Simulation summary

crystal & symmetry & case & method & remark & result & expt. \\
\hline
Ca3Mg & Cmcm & +1.5% uniaxial strain along [001] & PBEsol & - & atomic volume 36.3 Å³/atom & - \\
intermetallic Pt$_{2}$FeCo & #44 & - & HSE06 & - & calculated bandgap energy 0.00 eV & - \\
GaCd$_{2}$AgS$_{2}$Se$_{2}$ & #8 & - & HSE06 & - & formation energy -0.60 eV per atom & - \\
Cs$_{2}$HAuI$_{6}$ & #139 & - & HSE06 & - & a 8.711 Å; c 11.35 Å; crystallographic density D$_{x}$ 4.725 g/cm^3; average nearest-neighbor distance ⟨d$_{NN}$⟩ 2.734 Å & - \\
TaMoAuAl5 & Pmm2 & - & PET-MAD-S 1.6 (machine-learned potential) & - & Voigt–Reuss–Hill shear modulus 92.97 GPa; Young's modulus (Voigt–Reuss–Hill average) 228.3 GPa; Poisson's ratio (Hill) 0.228; polycrystalline longitudinal elastic wave velocity v$_{l}$ 5.683 km s⁻¹; aggregate shear-wave velocity V$_{S}$ 3.373 km s⁻¹; Debye temperature derived from elastic moduli 446.4 K & - \\
In$_{4}$NSb$_{3}$ & #160 & at p = 6 GPa & PBEsol & - & density of states N(E) averaged over approximately E$_{F}$ ± 0.2 eV 0.218 states/eV per atom & - \\
silver radium rhenium oxide (AgRa$_{2}$ReO$_{6}$) & #225 & - & HSE06 & - & atomic volume 15.7 Å³/atom & - \\
Sc$_{2}$Ge$_{2}$O$_{5}$ & #164 & - & rev-vdW-DF2 & - & calculated bandgap energy 1.01 eV & - \\
intermetallic FeIr$_{6}$Cu & #123 & - & PBEsol & - & atomic volume 13.5 Å³/atom & - \\
Pd2PtB2 & C2 & - & LDA & - & calculated bandgap energy 0.00 eV & - \\
intermetallic SrMnAl$_{3}$ & #221 & - & r²SCAN & - & Voigt–Reuss–Hill shear modulus 44.71 GPa; Young's modulus (Voigt–Reuss–Hill average) 111.8 GPa; elastic tensor component C$_{11}$ 216.6 GPa; elastic tensor component C$_{12}$ 3.76 GPa; elastic tensor component C$_{44}$ 22.76 GPa; Poisson's ratio (Hill) 0.251 & - \\
SiC & P3m1 & - & PBEsol & - & atomic volume 10.3 Å³/atom & SiC (R3m): volume = 10.33 Å³/atom (diffraction) \\
Nb$_{6}$C$_{5}$N & #162 & - & PBEsol & - & atomic volume 10.8 Å³/atom & - \\
gadolinium nickel phosphide (GdNi$_{2}$P$_{2}$) & #139 & - & SevenNet-l3i5 (machine-learned potential) & - & atomic volume 14.3 Å³/atom & - \\
Y3In4Al2 & C2/m & - & HISS & - & atomic volume 23.5 Å³/atom & - \\
TiW$_{2}$S$_{5}$Te & #8 & -1% biaxial strain parallel to (001) & rev-vdW-DF2 & - & elastic strain energy 1.428 meV/atom; mean in-plane stress σ$_{∥}$ (positive = tensile) -1.190 GPa & - \\
chromium nitride & #139 & +2% biaxial strain parallel to (110), zero out-of-plane strain & HSE06 & - & maximum spin magnetic moment on a single atom 2.760 μ_B & unstrained CrN (orthorhombic antiferromagnetic, Pnma): ordered moment = 2.36 μB (for Cr, neutron diffraction) \\
K2NiH4 & I4/mmm & +2.25% shear strain between [001] and [100] & PBEsol & - & elastic strain energy 0.210 meV/atom; shear stress 0.179 GPa & - \\
V4ZnAlC2 & P-6m2 & - & r²SCAN & - & density of states N(E) averaged over approximately E$_{F}$ ± 0.2 eV 0.596 states/eV per atom & - \\
rubidium indium arsenide (RbInAs) & #12 & - & TM & - & atomic volume 32.3 Å³/atom & - \\
Zn$_{4}$Ca$_{2}$SrBaGe$_{4}$ & #12 & - & WC & - & calculated bandgap energy 0.00 eV & - \\
SnMgSSe & - & sheet & HSE06 & doubtful & E$_{vac}$ − E$_{VBM}$ 6.19 eV & - \\
Cu$_{2}$GeSn$_{3}$O$_{6}$ & #8 & - & r²SCAN & doubtful: the gap is so narrow that the bands may be inverted & direction-averaged hole mass m$_{h}$ (harmonic mean) 2.737 m_e & - \\
intermetallic Co$_{2}$PtNi & #51 & - & EAM (force field) & - & atomic volume 11.8 Å³/atom & - \\